Calculations on Al3Ga2ScN6 (space group Cm) with GW (G0W0 from PBE) yield a calculated smallest direct gap of 4.434 eV.
Calculations on rutile (titania) with GW (G0W0 from PBE) yield a calculated smallest direct gap of 3.263 eV. Measurements on TiO2 (P42/mnm) find a smallest direct gap of 3.2 eV (rutile).
With GW (G0W0 from PBE), we obtain for rock-salt yttrium mononitride (space group Fm-3m) a calculated smallest direct gap of 1.106 eV. Experiment gives it a smallest direct gap of 1.45 eV (powder, optical absorption edge).
With HSE06, we obtain for NaAg3Li4S4 (space group P-43m) a calculated smallest direct gap of 2.138 eV.
With PBE0@PBE, we obtain for elpasolite Cs2NaLaCl6 (space group Fm-3m) a calculated smallest direct gap of 7.276 eV.
Calculations on BiSbSe2Br2 (space group P21/m) with GW (G0W0 from PBE) yield a calculated smallest direct gap of 2.057 eV.
With PBE, we obtain for Ti2LaKO6 (space group Amm2) (+2% uniaxial strain along [100]) a calculated smallest direct gap of 2.093 eV.
With GW (G0W0 from PBE), we obtain for rutile SnO2 (space group P42/mnm) (+2.4% biaxial strain in the (110) plane) a calculated smallest direct gap of 1.026 eV. In the lab, unstrained SnO2 (rutile, P42/mnm) shows a band gap of 3.54 eV (298 K, direct).
With HSE06@PBE, we obtain for HgNCl (space group P21/c) (at 4 GPa) a calculated smallest direct gap of 2.373 eV.
With GLLB-SC, we obtain for a free-standing 2D crystal of BiSbSeTe2 a calculated smallest direct gap of 1.617 eV.
Calculations on Ti2ZrO6 (space group C2) with PBEsol yield a calculated smallest direct gap of 3.844 eV.
Calculations on CaBaF4 (space group P4/mmm) (on the lattice of BaSrF4) with HSE06@PBE yield a calculated smallest direct gap of 8.250 eV.